DFT results

With r²SCAN, we obtain for the Pr-Ag-Zn compound PrAgZn (Imm2, No. 44) a volume of 23 Å³/atom. With r²SCAN, we obtain for Be$_2$Si$_2$Sb$_3$P (C2, No. 5) a volume of 22 Å³/atom. Experiment gives P (Cmce) a volume of 19.03 Å³/atom (293 K, diffraction). Calculations on P (P6$_3$/mmc, No. 194) with r²SCAN+D4 yield a volume of 25 Å³/atom. Calculations on PbLa$_2$O$_2$ (lead lanthanum oxide) (I4/mmm, No. 139) with r²SCAN+rVV10 yield a volume of 24 Å³/atom. Calculations on Ho$_5$Pt$_2$Te$_2$ (holmium platinum telluride) (Cmce, No. 64) with HSE yield a volume of 26 Å³/atom. In experiments on Pb2TeO5 (C2/c), the volume is 14.66 Å³/atom (diffraction). Calculations on Pb$_2$TeO$_5$ (C2/c, No. 15) with r²SCAN yield a volume of 15 Å³/atom. With r²SCAN, we obtain for LiGdO$_2$ (lithium gadolinium oxide) (Pnma, No. 62) a volume of 13 Å³/atom. As measured, TbGa (Cmcm) has a volume of 24.13 Å³/atom (diffraction). With r²SCAN, we obtain for the Tb-Ga compound TbGa (Cmcm, No. 63) a volume of 24 Å³/atom. As measured, Cu2HgGeS4 (I-42m) has a volume of 19.84 Å³/atom (diffraction). Calculations on wurtzite-stannite Cu2HgGeS4 (Pmn21) with HSE yield a volume of 20 Å³/atom. With r²SCAN+rVV10, we obtain for La4Te7 (P-42m) a volume of 34 Å³/atom. Experiment gives RhSi (P21/c) a volume of 13.04 Å³/atom (diffraction). Calculations on RhSi (rhodium silicide) (Pnma, No. 62) with r²SCAN yield a volume of 14 Å³/atom. In experiments on Fe2O3 (R-3c), the volume is 10.06 Å³/atom (diffraction). With r²SCAN+U, we obtain for Rh2O3(II)-type Fe$_2$O$_3$ a volume of 10 Å³/atom. With r²SCAN0, we obtain for Sc$_4$GeTe$_4$ (C2/m, No. 12) a volume of 27 Å³/atom. Calculations on Y$_3$ZrF (yttrium zirconium fluoride) (Pm$\bar{3}$m, No. 221) with r²SCAN+rVV10 yield a volume of 24 Å³/atom. With r²SCAN, we obtain for La$_2$WN$_3$ (lanthanum tungsten nitride) (C2/c, No. 15) a volume of 16 Å³/atom. With r²SCAN+rVV10, we obtain for BiHg$_2$I$_2$ (bismuth mercury iodide) (P2$_1$/c, No. 14) a volume of 37 Å³/atom.